crystal; symmetry; case; method; result; measured
InGa4Sb5; R3m; at 3 GPa; DFT-HSE06; computed smallest valence-to-conduction band gap at the same k-point 0.741 eV; -
AgLiSn2Br6; R3; -; DFT-HSE06; computed smallest valence-to-conduction band gap at the same k-point 3.708 eV; -
LiCuGa2Se2S2; C2; -1.2% biaxial strain in the (010) plane; GLLB-SC; computed smallest valence-to-conduction band gap at the same k-point 2.720 eV; -
Ga2CS; I-42d; -; DD-r²SCANH; computed smallest valence-to-conduction band gap at the same k-point 2.792 eV; -
Cs2TiSe3; Cmcm; on the lattice of Cs2ZrSe3; DFT (LDA); computed smallest valence-to-conduction band gap at the same k-point 1.101 eV; -
Mg2CdZnO4; R3m; +1% uniaxial strain along [0001]; DFT-PBEsol; computed smallest valence-to-conduction band gap at the same k-point 1.401 eV; -
PtAs2; Pa-3; -; HISS+SOC; computed smallest valence-to-conduction band gap at the same k-point 1.850 eV; -
YIn3GaN5; R3m; on the lattice of ScIn3GaN5; DD-r²SCANH; computed smallest valence-to-conduction band gap at the same k-point 1.613 eV; -
AgAl2AsTe2; I-4m2; -; DFT-HSE06; computed smallest valence-to-conduction band gap at the same k-point 1.668 eV; -
SrHOI; P6_3mc; at 1.5 GPa; B3LYP+SOC; computed smallest valence-to-conduction band gap at the same k-point 4.793 eV; -
Al4P3Sb; Amm2; -3.6% uniaxial strain along [100]; DFT-HSE06; computed smallest valence-to-conduction band gap at the same k-point 0.741 eV; -
chalcostibite CuSbS2; Pnma; +2.4% uniaxial strain along [100]; DFT-HSE06; "computed smallest valence-to-conduction band gap at the same k-point 1.691 eV; strain energy Es 3.247 meV atom⁻¹; uniaxial stress (tension positive) 2.031 GPa"; unstrained CuSbS2 (orthorhombic chalcostibite, Pnma): smallest direct gap = 1.41 eV (powder, UV-VIS-NIR diffuse reflectance)
ZrMo2O8; C2/m; -; DD-r²SCANH; computed smallest valence-to-conduction band gap at the same k-point 5.496 eV; -
In3Al2P2As3; R3m; +0.5% biaxial strain in the (0001) plane; DFT-HSE06; "computed smallest valence-to-conduction band gap at the same k-point 1.223 eV; strain energy Es 0.573 meV atom⁻¹; ⟨σ∥⟩ (tension positive) 0.726 GPa"; -
SrN6; Fddd; at 5 GPa; DFT-HSE06; computed smallest valence-to-conduction band gap at the same k-point 5.075 eV; -
BaP2O6; P-31m; on the lattice of RaP2O6; DFT-HSE06; computed smallest valence-to-conduction band gap at the same k-point 6.428 eV; -